Computed values

Compound; Symmetry; Functional; Computed band gap [eV]; experiment
Ca2 Ga1 O6 Rh1; #14; HSE; 0.7; -
Br8 Cu1 K3 Na3; #12; r²SCAN+rVV10; 0.4; -
ordered BaHf0.5Zr0.5S3; #225; HSE; 1.3; -
Cu1 Ni1; #141; r²SCAN; 0.0; -
C14H19NO; #4; HSE; 4.9; -
CrCo5; Amm2; r²SCAN; 0.0; -
Fe1 Ir1 Nb1 Ni1; #47; r²SCAN; 0.0; -
As1 Au4 Ba2 Ge3; #115; r²SCAN; 0.0; -
Cl2 Ge1 S1; #52; HSE; 4.2; -
ordered Cs0.5Rb1.5KSb; #156; HSE; 0.8; -
CrMoSe4; P-6m2; HSE; 0.0; -
B1 Ba1 Bi1 S4; #12; HSE; 2.8; band gap 2.34 eV (experimental value quoted from Geng et al.)
Cu1 Sc1 Sn1 Te3; #62; HSE; 0.9; -
ScHf2N3; P-3m1; r²SCAN; 0.0; -
MgMnSnF6; P312; r²SCAN+U; 3.5; -
Br6 Cs2 I1 P1; #225; HSE; 0.1; -
Li5NpSe5; C2/m; HSE; 0.9; -
Ni5 Rh4; #139; r²SCAN; 0.0; -
Bi2 O6 Pu1; #71; HSE; 0.0; -
K3 O3 Ru1; #63; HSE; 2.5; -
TlY(SO4)2; C2/m; HSE; 6.8; -
perovskite yttrium scandate; -; HSE; 6.3; YScO3 (phase not stated): band gap 5.8 eV (film, co-sputtered on Ge)
CuZnCl4; P-1; HSE; 3.0; -
tungsten ditelluride (WTe2); #187; HSE; 1.3; WTe2 (1T' monolayer, Pmn21): band gap 0.06 eV (monolayer, film, ARPES)
Ba4Bi3MnO12; Im-3m; HSE; 0.0; -
indium titanate (In2TiO5); #62; HSE; 3.7; -
C13H13ClN2O3; #4; HSE; 3.6; -
C8H10Cu2F4N4O2; P21/c; HSE; 3.5; -
Mg2MnO4; Cmmm; HSE; 4.1; -
Cu1 Na1 O4 Pt1; #74; r²SCAN; 0.5; -
As2 Cu1 Fe1 Sr1; #119; r²SCAN; 0.0; -
Mn1 O4 Y1; #141; HSE; 3.1; -